Computed values

With r2SCAN+D3(BJ), we obtain for C<sub>6</sub>H<sub>6</sub>N<sub>2</sub>O<sub>2</sub>Te (P-1, #2) ((001) biaxial strain, ε = +1%) an a of 4.942 Å, a unit cell dimension b of 6.232 Å, a cell length c of 12.96 Å, a mass density of 2.254 g/cc, a mean nearest-neighbour (NN) spacing of 1.184 Å and a shortest O nearest-neighbour distance of 0.991 Å.
Calculations on Sc<sub>2</sub>YSi<sub>4</sub> (Immm, #71) with PBEsol yield an a of 3.764 Å, a unit cell dimension b of 3.962 Å, a cell length c of 16.83 Å, a mass density of 3.852 g/cc and a mean nearest-neighbour (NN) spacing of 2.540 Å.
Calculations on Sn3Mg2Se2Te3 (Immm) (+1.5% biaxial strain in the (001) plane) with HSE06 yield an a of 4.273 Å, a unit cell dimension b of 6.287 Å, a cell length c of 21.19 Å, a mass density of 5.516 g/cc, a mean nearest-neighbour (NN) spacing of 2.921 Å and a shortest Te nearest-neighbour distance of 3.006 Å.
Calculations on HfTiPd4 (Cmmm) with PBEsol yield an a of 4.681 Å, a unit cell dimension b of 8.616 Å, a cell length c of 4.674 Å, a mass density of 11.49 g/cc and a mean nearest-neighbour (NN) spacing of 2.712 Å.
With r2SCAN, we obtain for LaPtAu2 (C2/c) (at 3 GPa) an a of 5.295 Å, a unit cell dimension b of 13.64 Å, a cell length c of 5.301 Å, a mass density of 14.31 g/cc, a mean nearest-neighbour (NN) spacing of 2.800 Å and a shortest Pt nearest-neighbour distance of 2.727 Å.
With PBEsol, we obtain for ordered Sn<sub>0.75</sub>Ge<sub>0.25</sub>Te (R3m, #160) an a of 8.783 Å, a cell length c of 10.89 Å, a mass density of 6.429 g/cc and a mean nearest-neighbour (NN) spacing of 2.958 Å.
With rVV10, we obtain for C20H8N2S4 (P21) (at 3 GPa) an a of 12.55 Å, a unit cell dimension b of 3.682 Å, a cell length c of 15.31 Å, a mass density of 1.902 g/cc, a mean nearest-neighbour (NN) spacing of 1.281 Å and a shortest S nearest-neighbour distance of 1.735 Å. Measurements on C20H8N2S4 (P21) find a = 12.581 Å (single crystal, 298 K, single-crystal X-ray diffraction, on the paper's own axes).
Calculations on W<sub>2</sub>ZnLa<sub>2</sub>Pb<sub>2</sub>O<sub>12</sub> (R-3, #148) with PBEsol yield an a of 5.648 Å, a cell length c of 26.71 Å, a mass density of 8.892 g/cc and a mean nearest-neighbour (NN) spacing of 2.050 Å.
Calculations on Ga<sub>3</sub>Au<sub>4</sub>Sb<sub>3</sub> (P3m1, #156) with r2SCAN yield an a of 4.404 Å, a cell length c of 13.16 Å, a mass density of 10.23 g/cc and a mean nearest-neighbour (NN) spacing of 2.699 Å.
Calculations on NiK<sub>2</sub>CsF<sub>6</sub> (P-1, #2) with PBE+U yield an a of 5.866 Å, a unit cell dimension b of 6.076 Å and a cell length c of 7.408 Å.
With r2SCAN, we obtain for Hg<sub>2</sub>Mg<sub>4</sub>STe<sub>5</sub> (P3m1, #156) (at 2 GPa) an a of 4.124 Å, a cell length c of 20.34 Å, a mass density of 6.478 g/cc, a mean nearest-neighbour (NN) spacing of 2.880 Å, a shortest Te nearest-neighbour distance of 2.913 Å and a maximum first-shell bond length around tellurium of 3.039 Å.
Calculations on GaMnZr<sub>2</sub>Hf<sub>3</sub>Sb<sub>2</sub> (Amm2, #38) (non-spin-polarized) with r2SCAN yield an a of 3.772 Å, a unit cell dimension b of 13.09 Å, a cell length c of 7.617 Å, a mass density of 9.594 g/cc and a mean nearest-neighbour (NN) spacing of 2.743 Å.
With r2SCAN+D3(BJ), we obtain for stibnite-type Bi<sub>2</sub>S<sub>3</sub> (at 6 GPa) an a of 10.79 Å, a unit cell dimension b of 3.892 Å, a cell length c of 10.65 Å, a mass density of 7.636 g/cc, a mean nearest-neighbour (NN) spacing of 2.669 Å and a shortest S nearest-neighbour distance of 2.639 Å. As measured, Bi2S3 (Pnma) has a = 11.322 Å (powder X-ray diffraction, on the paper's own axes). As measured, Bi2S3 (bismuthinite, Pnma) at ambient pressure has a density of 6.78 g/cm³ (natural mineral).
Calculations on RaAs<sub>2</sub>O<sub>6</sub> (P-31m, #162) with HSE06 yield an a of 4.904 Å, a cell length c of 6.029 Å, a mass density of 6.239 g/cc, a mean nearest-neighbour (NN) spacing of 1.939 Å, a shortest Ra nearest-neighbour distance of 2.747 Å and a maximum first-shell bond length around radium of 2.747 Å.
Calculations on In<sub>2</sub>GeS (Pmn2<sub>1</sub>, #31) (at 3 GPa) with r2SCAN yield an a of 4.360 Å, a unit cell dimension b of 8.451 Å, a cell length c of 5.734 Å, a mass density of 5.256 g/cc, a mean nearest-neighbour (NN) spacing of 2.558 Å and a shortest S nearest-neighbour distance of 2.583 Å.
Calculations on Al<sub>3</sub>In<sub>2</sub>Sc<sub>2</sub>N<sub>7</sub> (Cm, #8) with r2SCAN yield an a of 9.768 Å, a unit cell dimension b of 4.439 Å, a cell length c of 6.900 Å, a mass density of 5.597 g/cc, a mean nearest-neighbour (NN) spacing of 2.074 Å and a lattice parameter β (conventional cell) of 98.56 degrees.